When CaIrIn$_{2}$ [Cmcm] is calculated with DFT-PBEsol, the volume is 21.8 Å³ per atom.

We ran EV93 on AsSeCl [C2/m] and found that its theoretical band gap is 1.25 eV.

We ran DFT-PBEsol on a neutral aluminum-on-titanium antisite in TiW$_{2}$Al$_{5}$ [P4/mmm] (32-atom simulation cell) and found that its density of states within about 0.4 eV of the Fermi level is 0.577 states/eV per atom.

We ran HSE06@PBE on Ge$_{2}$BiSb$_{3}$Te$_{8}$ [Pm] and found that its theoretical band gap is 0.45 eV.

We ran DFT (r2SCAN) on NaLuO$_{2}$ [R$\bar{3}$m] and found that its lattice constant a is 3.317 Å, its lattice constant c is 16.44 Å, its density is 7.313 g/cm³, its mean distance to the nearest neighbour is 2.299 Å and its shortest distance between two atoms is 2.238 Å. In experiments on it, a = 3.334, c = 16.549 Å (powder XRD).

We ran rev-vdW-DF2 on a sheet of PtNiS4 [P2/m] (1 layer) and found that its ionization energy is 6.31 eV.

We ran hybrid DFT (HSE06) on ZrTiB [Cm] and found that its formation energy is -0.50 eV per atom.

We ran HSE12s+SOC on the (11-20) surface of RbLiHgF6 [P312] (8.1 Å film) (remark: doubtful: it includes the strain energy of another functional's geometry) and found that its surface energy is 0.05 J/m².